In3SiN (Cmcm); MACE-MPA-0 (machine-learned potential); VRH shear modulus G 11.45 GPa; modulus of elasticity (Hill average) 32.22 GPa; Hill-averaged Poisson ratio 0.407; longitudinal sound speed in the polycrystalline material 3.312 km/s; isotropic aggregate V_S 1.308 km/s; Debye temperature derived from elastic moduli 164.9 K
B2 AlRu, +1.6% (110) biaxial strain; DFT-r2SCAN; mass per unit volume 7.851 g cm⁻³; mean nearest-neighbour (NN) spacing 2.578 Å; shortest Ru–X distance (X in the first shell) 2.578 Å; maximum distance from Ru to its first-shell neighbors 2.624 Å; lattice strain perpendicular to the (110) planes -1.080 % [measured: unstrained AlRu (B2, Pm-3m): density = 7.95 g/cm³]
trigonal MoN4Ru2V (P-3m1); DFT-r2SCAN; volume 10 A^3/atom
CoPt2Ni9 (P4/mmm), +1.6% uniaxial strain along [100]; SevenNet-0 (machine-learned potential); volume 12 A^3/atom
TiMo2S8 (C2/m); GFN1-xTB (tight binding); softest optical mode frequency at q = 0 (negative if unstable) -77.98 cm-1
tetragonal O9Pb3Ti2Zr (P4/mmm), at p = 6 GPa; DFT-PBEsol; hole conductivity effective mass (directional harmonic mean) 0.405 m₀
tetragonal Ba4S10Zr3 (I4/mmm), ε_[110] = +3%, uniaxial; DFT-r2SCAN; strain energy per atom 6.272 meV atom⁻¹; uniaxial normal stress (compression negative) 2.517 GPa
monoclinic Li7Mn5O12 (P2/m); DFT-HSE06; calculated energy band gap 0.0 eV
orthorhombic HfMn2O8Te (Cmmm); DFT-PBEsol; mass per unit volume 6.806 g cm⁻³; mean nearest-neighbour (NN) spacing 1.941 Å; length of lattice vector a 6.504 Å; cell length b 6.561 Å; c 6.221 Å; mean bond length between the Te site and its 6 nearest neighbours 2.096 Å
cubic FeH6LiNa2 (Fm-3m); v2-sregTM; DOS within ~0.2 eV of E_F 0.697 states/eV per atom; spin polarization ratio near the Fermi energy -100 %; max. atomic spin moment m_s 1.082 Bohr magnetons
monoclinic SeSn3Te5Zn3 (P2/m), in the Pb3Zn3SeTe5 lattice; DFT-r2SCAN; DOS within ~0.4 eV of E_F 0.226 states/eV per atom
SnTe (P63/mmc), started as wurtzite; DFT-r2SCAN; median energy of optical excitations 1.684 eV; energy per atom referenced to the NiAs-type structure 88.86 meV atom⁻¹
tetragonal BaCaCo4Ga8Mg4Sr2 (I4/mmm); DFT-r2SCAN; DOS within ~0.4 eV of E_F 0.519 states/eV per atom
monoclinic AuIn5Ni3Sn3 (Cm); HSE03; calculated energy band gap 0.0 eV
cubic CoF6Na2 (Fm-3m); DFT-PBEsol; DOS within ~0.2 eV of E_F 0.750 states/eV per atom; spin polarization ratio near the Fermi energy -100 %; max. atomic spin moment m_s 0.792 Bohr magnetons
tetragonal NbTaTl2Zn4 (P4/mmm), -1% (110) biaxial strain; WC; calculated energy band gap 0.0 eV
monoclinic BaCdSr2Te4 (P2/m); DFT-PBEsol; electron band mass 0.11 m₀
orthorhombic Ga2SeSi (Aem2); vdW-DF-cx; total energy with respect to the I-42d-ordered phase 21.68 meV atom⁻¹
tetragonal Mn2Ni5Sb (I4/mmm); DFT-r2SCAN; length of lattice vector a 3.686 Å; c 14.39 Å; mass per unit volume 8.919 g cm⁻³; mean nearest-neighbour (NN) spacing 2.544 Å
orthorhombic Ga2NP (Pmc2_1); PET-OMAD-S+D3(BJ) (machine-learned potential); Debye temperature derived from elastic moduli 487.9 K
trigonal Ag3AlGa2S6 (P31m), P31m chemical order, 67% hetero-pairs; MN15-L; median energy of optical excitations 5.950 eV
Ge4H6Cl10Si4 (P-1); GLLB-SC (remark: doubtful); electron band mass 4.67 m₀
tetragonal Au2Si2U (P4/nmm); LDA (VWN) (remark: not the ground state); DOS within ~0.2 eV of E_F 2.151 states/eV per atom; spin polarization ratio near the Fermi energy 84.26 %; max. atomic spin moment m_s 2.231 Bohr magnetons [measured: Au2Si2U (I4/mmm): ordered moment = 0.9 μB (for U, give or take 0.1, in an up-up-down pattern of equal moments, at 2 K, by neutron diffraction and magnetisation, on a single crystal)]
orthorhombic AuIr5 (Cmmm), +1% (100) biaxial strain; CHGNet 0.3.0 (machine-learned potential); strain energy per atom 1.880 meV atom⁻¹; mean in-plane stress (negative in compression) 1.806 GPa